Simulation summary

Cu2Sn (space group P-3m1)
functional: MS-PBEl
remark: doubtful: the cell isn't fully relaxed
cell volume per atom: 15.4 Å³ per atom

Tl2PdCl3Br (space group Amm2), -0.8% uniaxial strain along [001]
functional: DFT-r2SCAN
cell volume per atom: 31.7 Å³ per atom

ZnHfN2 (space group I-42d)
functional: DFT-PBEsol
cell volume per atom: 13.3 Å³ per atom

LiAgNaSb (space group P6_3mc, hexagonal), -1% equibiaxial strain in (0001)
functional: DFT-PBEsol
cell volume per atom: 21.0 Å³ per atom

ScAg2CsP2O8 (space group P-3m1, trigonal)
functional: HSE12
cell volume per atom: 13.9 Å³ per atom

NbO (space group R-3m)
functional: rev-vdW-DF2
cell volume per atom: 10.9 Å³ per atom
experiment: NbO (Pm-3m): volume = 12.44 Å³/atom (diffraction)

In2MgSe4 (space group I-42m, tetragonal), +1.6% equibiaxial strain in (110)
functional: WC
cell volume per atom: 28.4 Å³ per atom

Ti3S3Se2Te (space group R3, rhombohedral), uniaxial [0001] strain of +3.6%
functional: DFT (LDA)
cell volume per atom: 20.5 Å³ per atom